PtPdSi2 [P21/m], -0.5% uniaxial strain along [100] | DFT-PBEsol | volume per atom: 14.7 A^3/atom
LaYAl2O6 [P4/mmm] | MACE-MPA-0 (machine-learned potential) | volume per atom: 10.7 A^3/atom
GeSi2O6 [C222] | DFT-r2SCAN | volume per atom: 14.5 A^3/atom
hieratite (potassium silicofluoride), uniaxially strained by -1.5% along [111] | DFT-r2SCAN | volume per atom: 14.3 A^3/atom; vs observed: unstrained K2SiF6 (Fm-3m): volume 14.99 Å³/atom (diffraction)
hafnium tetrachloride [P2/c], uniaxially strained by +1% along [001] | PET-OMAD-S+D3(BJ) (machine-learned potential) | volume per atom: 25.5 A^3/atom; vs observed: unstrained HfCl4 (P2/c): volume 27.35 Å³/atom (diffraction)
NbRuCo2 [Pmm2], +1% uniaxial strain along [100] | DFT-PBEsol | volume per atom: 12.5 A^3/atom
Cu3Ni [I4/mmm], +2% uniaxial strain along [100] | DFT-r2SCAN | volume per atom: 11.2 A^3/atom
aluminum nitride [Fm-3m] | PET-MAD-S 1.6 (machine-learned potential) | volume per atom: 8.2 A^3/atom; vs observed: AlN (P63mc): volume 10.43 Å³/atom (diffraction)
K6CdTe4 [P63mc] | PET-MAD-S 1.6 (machine-learned potential) | volume per atom: 40.1 A^3/atom
InCN2 [P63/mmc] | PET-OMAD-S (machine-learned potential) | volume per atom: 14.3 A^3/atom
SnSi5C6 [P3m1], -2% uniaxial strain along [0001] | DFT-PBE | volume per atom: 11.2 A^3/atom
Co3NiSi8 [R-3m] | PW91 | volume per atom: 13.0 A^3/atom
B1 hafnium mononitride | DFT-PBE | volume per atom: 11.7 A^3/atom; vs observed: volume 11.53 Å³/atom (diffraction)
MgZnGa4O8 [F-43m], -1.2% biaxial strain parallel to (110) | DFT-PBE | volume per atom: 10.7 A^3/atom
lanthanum silver oxysulfide [P3m1], uniaxially strained by +3.6% along [1-100] | DFT (LDA) | volume per atom: 20.8 A^3/atom; vs observed: unstrained LaAgOS (P4/nmm): volume 18.74 Å³/atom (diffraction)
Sn2Si3Ge4C [P3m1], at 2 GPa | GFN1-xTB (tight binding) | volume per atom: 21.8 A^3/atom
ZrGe3O8 [Immm] | SevenNet-0 (machine-learned potential) | volume per atom: 10.7 A^3/atom
NiMn [R-3m], +3% biaxial strain in the (0001) plane | MEAM (force field) | volume per atom: 12.1 A^3/atom; vs observed: unstrained NiMn (P4/mmm): volume 11.89 Å³/atom (diffraction)
CuZnO2 [R3m] | revPBE | volume per atom: 12.3 A^3/atom
BaReO3 [P63/mmc] | DFT-PBEsol | volume per atom: 14.9 A^3/atom
Ba2GeTe3 [P-3m1] | SevenNet-0 (machine-learned potential) | volume per atom: 37.6 A^3/atom
MgScAlO4 [R3m], -1.6% uniaxial strain along [11-20] | rigid-ion Morse (force field) | volume per atom: 10.7 A^3/atom
ordered In0.5Ga0.5N [R3m] | rev-vdW-DF2 | volume per atom: 14.0 A^3/atom
Cd3Zn3S5Se [Pmm2], under 4 GPa | DFT-PBEsol | volume per atom: 17.5 A^3/atom
ordered Sn0.5Ge0.5Se [Pmc21], +0.5% biaxial strain parallel to (001) | rev-vdW-DF2 | volume per atom: 25.6 A^3/atom
HfW3Mo2N6 [C2/m], -1.2% biaxial strain parallel to (001) | SevenNet-0 (machine-learned potential) | volume per atom: 10.2 A^3/atom
NiFe [R-3m], +1% biaxial strain parallel to (0001) | DFT-PBEsol | volume per atom: 11.0 A^3/atom; vs observed: unstrained NiFe (P4/mmm): volume 11.49 Å³/atom (diffraction)
AgLiCl2 [R-3m], uniaxially strained by +1% along [0001] | DFT-PBEsol | volume per atom: 18.5 A^3/atom
SnGe3Si8 [P3m1], -2% uniaxial strain along [0001] | SevenNet-l3i5 (machine-learned potential) | volume per atom: 22.1 A^3/atom
PdNi5 [P-6m2] | EAM (force field) | volume per atom: 11.8 A^3/atom
ordered ZnS0.6Se0.4 [R3m], under 2 GPa | Stillinger-Weber (force field) | volume per atom: 20.6 A^3/atom
silicon, under 8 GPa | DFT-PBE | volume per atom: 18.9 A^3/atom; vs observed: Si (Fd-3m) at ambient pressure: volume 20.02 Å³/atom (298 K, diffraction)